Q: What does DFT-PBEsol give for HfSnO4 in P-4m2 (at 9 GPa)?
A: The computed minimum vertical band gap is 2.261 eV.

Task: estimate the revPBE0 result for CdZn2O3 in P3m1, #156.
Answer: computed minimum vertical band gap 1.854 eV

Measurements on GaP0.6As0.4 (alloy, F-43m) find a smallest direct gap of 2.16 eV (polycrystal, 1e+17 carriers per cm³, 300 K, electroreflectance).
Q: What does HSE06@PBE give for Ga5P3As2 in C2, #5 (-3% (010) biaxial strain, out-of-plane dimension fixed)?
A: The computed minimum vertical band gap is 2.443 eV.

As measured, WSSe (alloy, P63/mmc) has an optical gap of 1.77 eV (1 layer, micro-photoluminescence peak).
Q: What does GLLB-SC give for WSSe in P-6m2, #187 ((0001) in-plane biaxial strain of +1%)?
A: The computed minimum vertical band gap is 0.954 eV.

Experiment gives Ga2Se3 (α, sphalerite, F-43m) a smallest direct gap of 2.1 eV.
Q: What does GW (G0W0 from r2SCAN) give for gallium(III) selenide in P6_1, #169?
A: The computed minimum vertical band gap is 2.277 eV.

Experiment gives unstrained La2Sn2O7 (cubic, Fd-3m) an optical gap of 3.93 eV (hydrothermal powder, 13 nm crystallites, from absorption edge, UV-vis diffuse reflectance).
Task: estimate the PBE0 result for La2Sn2O7 in Fd-3m (-3% uniaxial strain along [001]).
Answer: computed minimum vertical band gap 5.082 eV

Task: estimate the HSEsol result for RbVBr6 in F-43m, #216.
Answer: computed minimum vertical band gap 1.319 eV and median optical transition energy 2.709 eV

Q: What does HISS+SOC give for C12H30I4N2 in C2/m, #12 (at 6 GPa)?
A: The computed minimum vertical band gap is 3.063 eV.

Task: estimate the revTPSS result for alpha-NbO2 in I41/a (+0.5% biaxial strain in the (001) plane).
Answer: computed minimum vertical band gap 0.511 eV

Task: estimate the mBJ result for Ga2AlP3 in Cm, #8 (+2% (010) biaxial strain, out-of-plane dimension fixed).
Answer: computed minimum vertical band gap 2.298 eV

Q: What does DFT-HSE06 give for Al5BNP3As2 in Pm, #6 ((100) in-plane biaxial strain of -1%)?
A: The computed minimum vertical band gap is 0.575 eV, the energy difference ΔE with respect to the unstrained lattice is 2.299 meV atom⁻¹ and the average of the two in-plane principal stresses (tension taken as positive) is -2.115 GPa.

Task: estimate the HSE06+D3 result for bcc sulfur hexafluoride in Im-3m, #229 (at 4 GPa).
Answer: computed minimum vertical band gap 9.446 eV

Q: What does DFT-PBEsol give for Hg3Mg5S7Se in P3m1, #156?
A: The computed minimum vertical band gap is 0.662 eV.

Q: What does DFT-HSE06 give for Sn2Ge2SeSTe2 in Pm?
A: The computed minimum vertical band gap is 0.616 eV.

Task: estimate the r2SCAN+D3(BJ) result for In2Ga2Te3Se3 in Cm, #8.
Answer: computed minimum vertical band gap 0.706 eV

Q: What does AM05 give for Na2InH5 in P4/mmm, #123?
A: The computed minimum vertical band gap is 0.718 eV.